HSE06 predicts that PdGeTe [F-43m, No. 216] has an average volume per atom of 21.9 A^3/atom.
Experiment gives YNbO4 (C2/c) a volume of 12.22 Å³/atom (diffraction). r²SCAN gives YNbO4 [P2/c] an average volume per atom of 12.2 A^3/atom.
MACE-MPA-0 (machine-learned potential) gives LaTa2Ge2 [I4/mmm, No. 139] an average volume per atom of 21.0 A^3/atom.
rVV10 predicts that Rh4S3OCl4 [P3m1] has an average volume per atom of 18.7 A^3/atom.
PET-OMAD-S+D3(BJ) (machine-learned potential) gives Hf3ZrSe8 [C2/m, No. 12] an average volume per atom of 23.3 A^3/atom.
When unstrained Ir (Fm-3m) is measured, the volume is 14.15 Å³/atom (diffraction). r²SCAN+D3(BJ) gives fcc iridium (-2.25% [111] uniaxial strain) an average volume per atom of 13.9 A^3/atom.
r²SCAN-L gives Cs2Ag2Cd2Te3Se [C2, No. 5] an average volume per atom of 33.3 A^3/atom.
r²SCAN gives Sr2ZnO3 [Immm, No. 71] an average volume per atom of 14.7 A^3/atom.
PBEsol predicts that CdBe4S4Se [R3m, No. 160] has an average volume per atom of 16.4 A^3/atom.
In experiments on unstrained WN2 (R-3m), the volume is 13.18 Å³/atom (diffraction). r²SCAN+SOC predicts that WN2 (tungsten dinitride) [P-6m2, No. 187] (biaxial ε∥ = +2.4%, (10-10) plane) has an average volume per atom of 9.8 A^3/atom.
r²SCAN+D3(BJ) predicts that Zr3TiP2Te4 [Pm] has an average volume per atom of 24.3 A^3/atom.
r²SCAN+rVV10 gives RbCrSe2 [R3m, No. 160] an average volume per atom of 26.3 A^3/atom.
MACE-MPA-0 (machine-learned potential) predicts that Cd2HgZnSe3S [Pmm2] has an average volume per atom of 27.5 A^3/atom.
TM predicts that Sr2Ag2PAs [P-6m2, No. 187] has an average volume per atom of 23.4 A^3/atom.
LDA gives H [I4/mmm] (at 3 GPa) an average volume per atom of 5.8 A^3/atom.
BEEF-vdW gives TiNb [Fd-3m, No. 227] an average volume per atom of 17.7 A^3/atom.
PBEsol gives Na2CdS2 [P3m1, No. 156] an average volume per atom of 21.8 A^3/atom.
r²SCAN predicts that LaZnAl [Ima2, No. 46] has an average volume per atom of 23.1 A^3/atom.
r²SCAN+rVV10 gives TaW2Ru [F-43m, No. 216] an average volume per atom of 15.7 A^3/atom.
SevenNet-l3i5+D3(BJ) (machine-learned potential) predicts that BeZnGe2As4 [I-4] (-0.5% uniaxial strain along [110]) has an average volume per atom of 21.0 A^3/atom.
HSE06 gives Sr2CN2O [R-3m] an average volume per atom of 17.0 A^3/atom.
PET-OMat-S (machine-learned potential) predicts that Nb2TaVC2 [Cm] has an average volume per atom of 13.4 A^3/atom.
rSCAN gives Na2Be2PAs [P-6m2, No. 187] an average volume per atom of 17.9 A^3/atom.
r²SCAN predicts that MgHg3Se3Te [P3m1, No. 156] has an average volume per atom of 30.2 A^3/atom.